the RPA on formation and cohesion (on r2SCAN's orbitals) run on NiAs-type titanium monoantimonide (remark: from hcp Ti) finished: compound formation energy from RPA total energies = -0.56 eV atom⁻¹; vs experimental value: formation enthalpy = -126.6 kJ/mol, or -0.6561 eV/atom (powder, 298 K, high-temperature direct synthesis calorimetry)